Compound & Space group & System & experimental value & Theory & Remark & Result \\
\hline
KAgCdS$_2$ & P2/c & - & KAgCdS2 (alloy, P-3m1): band gap 1.92 eV (diffuse reflectance) & hybrid DFT (HSE06) & - & calculated band gap E$_g$ 2.85 eV \\
wurtzite aluminium phosphide & - & +0.8% (0001) biaxial strain & unstrained AlP (F-43m): band gap 2.45 eV (300 K) & DFT (LDA) & - & calculated band gap E$_g$ 1.92 eV \\
Cu$_3$InSb & P-6m2 & - & - & DFT-PBEsol & - & average volume per atom 17.0 Å³/atom \\
Mo2AlRh & P4/mmm & - & - & optB88-vdW & - & formation energy per atom -0.26 eV per atom \\
SnGeO2 & P4/nmm & +2% uniaxial strain along [100] & - & rVV10 & - & calculated band gap E$_g$ 1.03 eV \\
V2MoN3 & R32 & on the lattice of Ta2MoN3 & - & HSE12s & - & density of states within about 0.2 eV of the Fermi energy 0.364 states/eV per atom \\
SrCuSi & P6$_3$/mmc & - & - & PET-MAD-S 1.6 (machine-learned potential) & without LO-TO splitting & highest Γ-point phonon frequency 290 cm⁻¹ \\
α-lead monoxide & - & +1.5% uniaxial strain parallel to [001] & - & DFT (LDA) & - & E(ε) − E(0) 0.241 meV atom⁻¹; σ (uniaxial, tension positive) 0.267 GPa \\
MgCN2 & P63/mmc & - & - & DFT-PBEsol & - & calculated band gap E$_g$ 3.53 eV \\
LiScNiSi & F-43m & +2.4% biaxial strain in the (001) plane, other dimensions held & - & DFT-PBEsol & without LO-TO splitting & highest Γ-point phonon frequency 442 cm⁻¹ \\
ordered SnS$_{0.2}$Se$_{0.6}$Te$_{0.2}$ & R3m & -0.75% uniaxial strain parallel to [0001] & - & DFT (LDA) & - & average volume per atom 26.0 Å³/atom \\
Au$_4$Sc & I4/m & - & - & PET-MAD-S 1.6 (machine-learned potential) & - & average volume per atom 17.9 Å³/atom \\